First-principles data

Formula	Symmetry	System	Theory	Remark	V/N [Å3/atom]	observed
trigonal Sn4C3Ge	P3m1	-	rev-vdW-DF2	-	19.0	-
orthorhombic Pb3ZrTi2O9	Pmm2	(001)-plane biaxial strain: +2%	PBE	-	14.1	-
orthorhombic SiC3	Imm2	-	PET-MAD-S 1.6 (machine-learned potential)	-	8.0	-
tetragonal ordered In0.5Al0.5P	P-4m2	-	PBEsol+D3(BJ)	-	22.5	-
orthorhombic cuprous sulfide (Cu2S)	Cmcm	-	r²SCAN+D3(BJ)	-	15.6	Cu2S (P43212): volume = 15.02 Å³/atom (diffraction)
PbSb2Te4	I-4m2	-	PW91	-	35.5	-
rhombohedral Mg2BVO6	R3	-	PET-OMat-S (machine-learned potential)	-	9.9	-
monoclinic ordered Zr0.5Ti0.5O2	Pc	-	PBE	-	11.2	-
matlockite PbFCl	-	-	r2SCAN	-	20.4	volume = 20.40 Å³/atom (diffraction)
Sc2GaAlO6	Cm	-1% uniaxial strain along [100]	MACE-MPA-0 (machine-learned potential)	-	11.0	-
monoclinic ordered NiSi0.25Ge0.75	Pm	-	PBE	-	13.4	-
monoclinic YGa2N3	Cm	-	PBEsol	-	13.4	-
trigonal ordered HgS0.5Se0.5	P3m1	-	Stillinger-Weber (force field)	-	26.6	-
orthorhombic CsAu2Br3	Cmcm	-	PBE	-	36.3	-
rhombohedral ordered PbS0.5Se0.5	R-3m	-	r2SCAN	-	27.8	-
Hf2SC MAX phase	-	-	MACE-MPA-0 (machine-learned potential)	-	14.9	-
Bi2PS3	P-3m1	at 1 GPa	LDA	-	20.9	-
2H-tungsten diselenide	-	(0001)-plane biaxial strain: +3%	PET-MAD-S 1.6+D3(BJ) (machine-learned potential)	-	21.9	unstrained WSe2 (P63/mmc): volume = 20.15 Å³/atom (diffraction)
monoclinic ordered Hf0.25Ti0.75O2	Cm	-	GFN1-xTB (tight binding)	doubtful	11.2	-
cubic Ba2ZrSnO6	Fm-3m	-	SevenNet-l3i5+D3(BJ) (machine-learned potential)	-	14.8	-
orthorhombic HfGeSi2O8	Immm	-	SevenNet-0 (machine-learned potential)	-	9.7	-
tetragonal Fe9PtPd2	P4/mmm	(001)-plane biaxial strain: -1%	EAM (force field)	-	12.4	-
tetragonal RbMnSb	P4/nmm	-	SevenNet-0 (machine-learned potential)	-	33.6	volume = 31.60 Å³/atom (diffraction)
CoFe2O4	Fd-3m	+1% biaxial strain in the (001) plane	SevenNet-0 (machine-learned potential)	-	11.3	-
rhombohedral strontium nitride chloride (Sr2NCl)	R-3m	-	PBE+D4	-	23.0	volume = 22.81 Å³/atom (diffraction)
NiSi2	Fm-3m	-	r2SCAN	-	13.0	volume = 13.17 Å³/atom (diffraction)
tetragonal Sr2TiRuO6	I4/m	-	MACE-MPA-0 (machine-learned potential)	-	12.5	-
trigonal Al2BAs3	P3m1	-	PBEsol	-	19.8	-
orthorhombic PdNi6	Immm	(010)-plane biaxial strain: -0.8%	MEAM (force field)	-	11.5	-
orthorhombic Sc4PdGe8	Pmm2	pressurized to 5 GPa	PBEsol	-	16.9	-
wurtzite zinc telluride	-	-	PBEsol	-	28.0	volume = 27.59 Å³/atom (diffraction)
rhombohedral ReSTe	R3m	-	r²SCAN+rVV10	-	21.1	ReSTe (F-43m): volume = 21.19 Å³/atom (diffraction)